Computed values

Task: estimate the PBE+U result for spinel CdCr2O4 [Fd-3m].
Answer: spin moment of Cr 2.52 μB

Q: What does r2SCANh give for NbN [Fm-3m]?
A: The isotropic shear modulus is 137 GPa, the isotropic Young's modulus is 362 GPa, the isotropic Poisson's ratio is 0.321, the elastic constant C11 is 715 GPa, the elastic constant C12 is 148 GPa and the elastic constant C13 is 148 GPa.
Experiment gives it a shear modulus of 165 GPa (Voigt average of elastic constants measured by neutron scattering), a Young's modulus of 360 GPa (cubic, 298 K), a Poisson's ratio of 0.26 (sound velocity), a C11 of 608 GPa (295 K, neutron scattering) and a C12 of 134 GPa (295 K, neutron scattering).

Q: What does revPBE+D3 give for wurtz-stannite Cu₂MgSiS₄?
A: The volume is 18.0 Å³ per atom.
When it is measured, the volume is 18.83 Å³/atom (293 K, diffraction).

Task: estimate the B3LYP result for rocksalt TmTe [Fm-3m] (4f electrons not frozen in the core).
Answer: calculated least direct gap 1.51 eV
As measured, TmTe (Fm-3m) has a band gap of 0.3 eV (4f-5d gap).